Computed values

Compound & Symmetry & Case & measured & Theory & Result \\
\hline
orthorhombic ordered Sn₀.₇₅Si₀.₂₅O₂ & Cmmm, No. 65 & (100)-plane biaxial strain: +3% & - & rigid-ion Morse (force field) & strain energy 27.16 meV/atom; avg. in-plane stress (+ = tension) 12.48 GPa \\
NiPt & R-3m & - & Ni0.5Pt0.5 (alloy, Fm-3m): ordered moment = 0.28 μB (for Ni, magnetic diffuse neutron scattering) & GGA-PBE & average DOS within approximately ±0.2 eV of the Fermi level 1.518 states/eV per atom; average Fermi velocity 3.022 10⁵ m/s; spin polarisation in the vicinity of the Fermi level -60.08 %; largest local magnetic moment (spin contribution) 0.791 μ_B; direction-averaged ωp 6.562 eV; bare in-plane plasma frequency ωp,ab 7.010 eV \\